First-principles data

Within BEEF-vdW, AgSc2CSn (space group P4/mmm, #123) is found to have a volume per atom of 18 Å3/atom.

Sb4S3 (space group R-3m, #166) (-2% (0001) biaxial strain) was studied in rev-vdW-DF2, where its volume per atom equals 26 Å3/atom.

In3Ga2AlP6 (space group Pm, #6) (at 3 GPa) was studied in PET-OMAD-S+D3(BJ) (machine-learned potential), where its volume per atom equals 21 Å3/atom.

As measured, unstrained Ag2HgSnSe4 (Pmn21) has a volume of 27.13 Å³/atom (diffraction). Within PET-OMAD-S+D3(BJ) (machine-learned potential), wurtzite-stannite Ag2HgSnSe4 ([010] axis strained uniaxially by +3%) is found to have a volume per atom of 26 Å3/atom.

Within DFT-r2SCAN, Pt2In3 (space group P-3m1, #164) ([0001] axis strained uniaxially by -4.5%) is found to have a volume per atom of 20 Å3/atom.

Within PET-OMat-S (machine-learned potential), V5NiSi2 (space group P-4m2, #115) is found to have a volume per atom of 13 Å3/atom.

V3WCN2 (space group Imm2, #44) (+2.4% (010) biaxial strain) was studied in GFN1-xTB (tight binding), where its volume per atom equals 9 Å3/atom.

C2Si3 (space group Imma, #74) (at 3 GPa) was studied in DFT-PBEsol, where its volume per atom equals 12 Å3/atom.

Within r2SCAN+rVV10, C8H8OSe2 (space group P-1, #2) (at 2 GPa) is found to have a volume per atom of 10 Å3/atom.

Within HISS, Ta2TiMoSi4 (space group Pmm2, #25) ([010] axis strained uniaxially by -1%) is found to have a volume per atom of 15 Å3/atom.

NpFe2Si2 (space group I4/mmm, #139) (+4.5% (001) biaxial strain) was studied in DFT-PBEsol (remark: doubtful), where its volume per atom equals 15 Å3/atom.

Within DFT-r2SCAN, Ba2HfZrF12 (space group C222) (+1.5% biaxial strain in the (100) plane) is found to have a volume per atom of 15 Å3/atom.

MgPd2Zn (space group P4/mmm, #123) (P4/mmm-type order, 33% pairs of dissimilar atoms) was studied in SevenNet-0 (machine-learned potential), where its volume per atom equals 15 Å3/atom.

Sc2Zr3Co2 (space group C2/m, #12) (at 3 GPa) was studied in DFT-PBEsol, where its volume per atom equals 18 Å3/atom.

Y3AlO6 (space group R3) (at 6 GPa) was studied in DFT-PBEsol, where its volume per atom equals 12 Å3/atom.

Cu2CdSnO4 (space group Imm2, #44) was studied in SevenNet-0 (machine-learned potential) (remark: not the ground state), where its volume per atom equals 16 Å3/atom.

In the lab, unstrained MgAl2O4 (Fd-3m) shows a volume of 9.87 Å³/atom (diffraction). normal spinel MgAl2O4 (-1% (110) biaxial strain) was studied in DFT-PBEsol, where its volume per atom equals 9 Å3/atom.

Experimentally, unstrained Ba2ZrO4 (I4/mmm) has a volume of 17.16 Å³/atom (diffraction). Within rigid-ion Morse (force field), K2NiF4-type Ba2ZrO4 ([001] axis strained uniaxially by +2%) is found to have a volume per atom of 17 Å3/atom.

SnSi2 (space group Fm-3m, #225) was studied in GFN1-xTB (tight binding), where its volume per atom equals 22 Å3/atom.

Within DFT-HSE06, LaLiIn5 (space group P4/mmm, #123) is found to have a volume per atom of 25 Å3/atom.

Within DFT-r2SCAN, NiAu8 (space group I4/mmm, #139) ([100] axis strained uniaxially by +2%) is found to have a volume per atom of 17 Å3/atom.

Within DFT-PBEsol, Nb6NiCu (space group Pm-3, #200) is found to have a volume per atom of 16 Å3/atom.

Within DFT-r2SCAN, TaRh2 (space group Cmmm, #65) is found to have a volume per atom of 15 Å3/atom.

Within DFT-PBEsol, Mg2DyIn3 (space group Cmmm) is found to have a volume per atom of 23 Å3/atom.

TiNiCu2 (space group P21/m) (+0.5% biaxial strain in the (001) plane) was studied in PET-OMAD-S (machine-learned potential), where its volume per atom equals 12 Å3/atom.

Cs2NaLaF6 (space group I4/m, #87) was studied in PET-MAD-S 1.6 (machine-learned potential), where its volume per atom equals 20 Å3/atom.

Within rev-vdW-DF2, SnGe3Se3Te (space group Pm) (-1.2% biaxial strain in the (001) plane) is found to have a volume per atom of 25 Å3/atom.

As measured, unstrained LaSO (Cmce) has a volume of 19.43 Å³/atom (diffraction). Within DFT-r2SCAN, LaSO (space group Cmce) (-3.6% biaxial strain in the (010) plane) is found to have a volume per atom of 19 Å3/atom.

Within SevenNet-0 (machine-learned potential), BaMgSbH (space group P4/nmm) is found to have a volume per atom of 26 Å3/atom.

Within DFT-PBEsol, Co2CuPtPd2Si6 (space group Pm, #6) (remark: doubtful: the cells may differ in a second way, such as a distortion that only some of them made, so their differences needn't come from the stated change) is found to have a volume per atom of 14 Å3/atom.

CoCu11 (space group C2/m, #12) was studied in DFT-HSE06, where its volume per atom equals 12 Å3/atom.

Ba2SrWO6 (space group C2/m) was studied in PET-OMAD-S (machine-learned potential), where its volume per atom equals 16 Å3/atom.